First-principles data

When CuNbO3 (C2/m) is measured, the volume is 13.54 Å³/atom (diffraction). Calculations on CuNbO3 in P2_1/c with LDA yield a volume per atom of 10.6 Å^3/atom. In the lab, KAg2AsO4 (I-42m) shows a volume of 15.42 Å³/atom (293 K, diffraction). With PBEsol, we obtain for KAg2AsO4 in I222 a volume per atom of 15.2 Å^3/atom. With MACE-MPA-0 (machine-learned potential), we obtain for ZrRuFeAl in F-43m a volume per atom of 15.0 Å^3/atom. Calculations on Hf2MnRu3 in R-3m with r²SCAN yield a volume per atom of 16.0 Å^3/atom.